First-principles data

SnPbGe2P2As2 [Cm, no. 8], (1+1) SL / r2SCAN+SOC / electronic DOS in a window of about ±0.4 eV centered on the Fermi energy: 0.268 states/eV per atom
rock-salt GdN / DFT-PBEsol / electronic DOS in a window of about ±0.4 eV centered on the Fermi energy: 0.079 states/eV per atom / spin polarisation near the Fermi level: 61.50 % / largest local spin magnetic moment μ_spin: 6.810 μ_B; vs expt.: GdN (Fm-3m): ordered moment 7 μB (film, 79.4 nm, for Gd, SQUID saturation magnetisation)
PtSSe, two-dimensional crystal, parallel bilayer, S-on-Pt stacking / PBE+D3(BJ) / cell length a: 3.620 Å / mean NN distance: 2.444 Å / thickness between the outermost atoms: 8.048 Å / center-to-center interlayer distance: 5.469 Å
Zn2AsBr, two-dimensional crystal, parallel bilayer, Br-on-Zn stacking / PET-OMAD-S+D3(BJ) (machine-learned potential) / adhesion energy between the two layers: 0.391 J/m²